First-principles data

| Crystal | Space group | Theory | Remark | Volume [Å³/atom] | observed |
|---|---|---|---|---|---|
| CuGeP2 | I-42d | PBEsol | - | 18.4 | - |
| hcp indium | - | PET-OMAD-S (machine-learned potential) | - | 25.7 | In (I4/mmm): volume = 25.49 Å³/atom (diffraction) |
| Hf2MoSiC4 | P3m1 | r2SCAN-L | - | 13.7 | - |
| NaFeI4 | I-4 | MACE-MPA-0 (machine-learned potential) | not the ground state; doubtful: it relaxed to a cell whose proportions differ from the given one's by over 8% | 48.0 | - |